First-principles data

| Compound | Symmetry | Case | experiment | Method | Remark | Result |
|---|---|---|---|---|---|---|
| Ag9Al5In | R3 | - | - | r2SCAN meta-GGA | - | mass per unit volume 7.284 g/cm³; average distance from each atom to its closest neighbor 2.640 angstrom; cell length a 7.684 angstrom; c 16.32 angstrom; In-site bond length averaged over the 11 nearest neighbours 2.918 angstrom |
| C7H6N2 | P21 | external pressure of 2 GPa | - | HSE06+D3 | - | calculated smallest direct gap 4.407 eV |
| SO2 | Fdd2 | - | - | GGA-PBEsol | - | calculated smallest direct gap 3.014 eV |
| Tl4HClBr2 | P2/m | - | - | GGA-PBEsol | without LO-TO splitting | top zone-centre optical mode 435 1/cm |
| Cd2In3MnS8 | R-3m | - | - | SevenNet-l3i5 (machine-learned potential) | - | elastic modulus C44 12.71 GPa; Poisson's ratio from the Hill-averaged bulk and shear moduli 0.384; longitudinal sound speed in the polycrystalline material 4.280 km/s; v_t (polycrystal) 1.857 km/s; elastic Debye temperature θ_D 219.6 K |
| MoNi3Ag4 | R3m | - | - | EAM (force field) | - | minimum optical phonon frequency ω_min at the Γ point (imaginary modes negative) 33.61 1/cm |
| Hf3Pd2Al3 | P-62m | - | - | r2SCAN meta-GGA | - | ΔH_f -0.56 eV per atom |
| ReNb2WSe8 | Pmm2 | - | - | BEEF-vdW | - | density of states within about 0.4 eV of the Fermi energy 0.322 states/eV per atom |
| BaAgPSe4 | I-4 | - | - | GGA-PBEsol | doubtful: it relaxed to a cell whose proportions differ from the given one's by over 8% | reciprocal of the direction-averaged inverse hole effective mass 0.742 m₀; median energy of optical transitions 4.324 eV |
| PuSi | Pm-3m | - | - | HISS | - | density of states within about 0.2 eV of the Fermi energy 1.615 states/eV per atom; spin polarization P close to the Fermi level 45.55 %; maximum local spin moment 4.679 μB; structural energy difference relative to the Pnma form 1100 meV/atom |
| La4PtCu2Pd | Pmm2 | - | - | PET-OMat-S (machine-learned potential) | - | bulk elastic modulus 59 GPa |
| La6Mn2InGaS14 | P3 | AFM, alternating (0001) planes | - | rMS-RPBEl | - | magnetic moment 0.00 μB/atom |
| YV2Ru3 | P4/mmm | at 3 GPa | - | r2SCAN meta-GGA | doubtful: the average over energy may be far from the value at the Fermi level itself, and can even change the other way | density of states within about 0.2 eV of the Fermi energy 0.778 states/eV per atom |
| HfCoSi | Pnma | +2% equibiaxial strain in (010) | - | r2SCAN meta-GGA | - | density of states within about 0.4 eV of the Fermi energy 0.645 states/eV per atom; mean biaxial stress (tension positive) 6.122 GPa |
| Fe5Pt4Ni4 | I4/m | external pressure of 8 GPa | - | GGA-PBEsol | - | atomic volume 12.0 Å3/atom |
| Na2Bi2O2SSe | Cmm2 | ordered variant in Cmm2 | - | GGA-PBEsol | doubtful: it relaxed to a cell whose proportions differ from the given one's by over 8% | ΔH_f -0.96 eV per atom |
| OsCl4 | Cmmm | - | - | r²SCAN+D3(BJ) | - | magnetic moment 0.00 μB/atom |
| ZnV2O4 | R3m | in the ferromagnetic phase | - | MS1 | doubtful: it includes the strain energy of another functional's geometry | ΔH_f -2.12 eV per atom |
| MgGeAl2In2Se8 | Cm | - | - | r2SCAN meta-GGA | - | mass per unit volume 4.920 g/cm³; average distance from each atom to its closest neighbor 2.531 angstrom; cell length a 13.40 angstrom; lattice constant b 7.878 angstrom; c 7.833 angstrom; angle between the a and c axes of the conventional cell 124.3 degrees |
| In2Ga2Sb3As | Pm | - | - | PET-MAD-S 1.6 (machine-learned potential) | - | ΔH_f -0.26 eV per atom |
| rhombohedral S | - | external pressure of 1 GPa | S (epsilon rhombohedral (S6 rings), R-3) at ambient pressure: density = 2.14 g/cm³; S (rhombohedral S6, R-3) at ambient pressure: a = 10.818, c = 4.28 Å (hexagonal axes) | HSE06+D3 | - | cell length a 10.65 angstrom; c 4.251 angstrom; mass per unit volume 2.294 g/cm³; average distance from each atom to its closest neighbor 2.042 angstrom; shortest bond length from S to its first coordination sphere 2.042 angstrom; maximum distance from S to its first-shell neighbors 2.042 angstrom |
| MnIrP | P-62m | - | - | DFT-LDA | - | density of states within about 0.2 eV of the Fermi energy 0.519 states/eV per atom; spin polarization P close to the Fermi level -68.93 %; maximum local spin moment 3.177 μB |
| Sr2Cu3O5 | Cmmm | +2% biaxial strain in the (010) plane | Sr2Cu3O5 (Cmmm): a = 3.929 Å (290 K, powder X-ray diffraction, on the paper's own axes) | r2SCAN meta-GGA | - | cell length a 3.994 angstrom; lattice constant b 19.07 angstrom; c 3.543 angstrom; mass per unit volume 5.488 g/cm³; average distance from each atom to its closest neighbor 2.040 angstrom; shortest bond length from Sr to its first coordination sphere 2.618 angstrom |
| C7H11NO5 | P-1 | uniaxial strain ∥ [010]: -2% | - | r²SCAN+D3(BJ) | doubtful | reciprocal of the direction-averaged inverse hole effective mass 5.800 m₀ |
| Ga4NAs2P | R3m | - | - | r2SCAN meta-GGA | - | atomic volume 19.2 Å3/atom |
| FeAs | I41md | - | FeAs (westerveldite, Pnma): formation enthalpy = -43.51 kJ/mol (298.15 K) | RPA@PBEsol | doubtful: it includes the strain energy of another functional's geometry | ΔH_f 0.02 eV per atom |
| LaSb | P63/mmc | - | LaSb (Fm-3m): formation enthalpy = -261.1 kJ/mol (300 K, direct-reaction isoperibol calorimetry) | BLYP | - | ΔH_f -1.22 eV per atom |
| C7H9NO2S | P1 | +0.75% biaxial strain in the (100) plane | unstrained C7H9NO2S (P1): volume = 10.14 Å³/atom (295 K, diffraction) | rVV10 | doubtful: the cell isn't fully relaxed | atomic volume 9.6 Å3/atom |
| Pt2CuAl | P2/m | - | - | HSE06 hybrid DFT | - | density of states within about 0.2 eV of the Fermi energy 0.322 states/eV per atom; mean Fermi velocity ⟨v_F⟩ 7.486 10⁵ m/s |
| TaTiRu2 | P4/mmm | - | - | PBEsol+DMFT | - | calculated band gap 0.00 eV |
| InHfZr2N4 | P2/m | - | - | GGA-PBEsol | - | atomic volume 11.9 Å3/atom |
| pyrochlore Bi2Sn2O7 | - | -1% equibiaxial strain in (110) | - | GGA-PBEsol | doubtful | reciprocal of the direction-averaged inverse hole effective mass 2.900 m₀ |